{"compound": "CsErTe3Zn", "space_group": "Cmcm", "experiment": "a = 4.36, b = 16.706, c = 11.534 Å (153 K, diffraction, on the paper's own axes)", "method": "r2SCAN+D4", "lattice constant a [Å]": 4.369, "lattice constant b [Å]": 16.933, "lattice constant c [Å]": 11.575}
{"compound": "wolframite InNbO4", "experiment": "a = 4.843, b = 5.771, c = 5.149 Å (powder X-ray diffraction at ambient conditions, on the paper's own axes)", "method": "PBE0", "lattice constant a [Å]": 4.844, "lattice constant b [Å]": 5.789, "lattice constant c [Å]": 5.139, "cell angle β [degrees]": 91.10}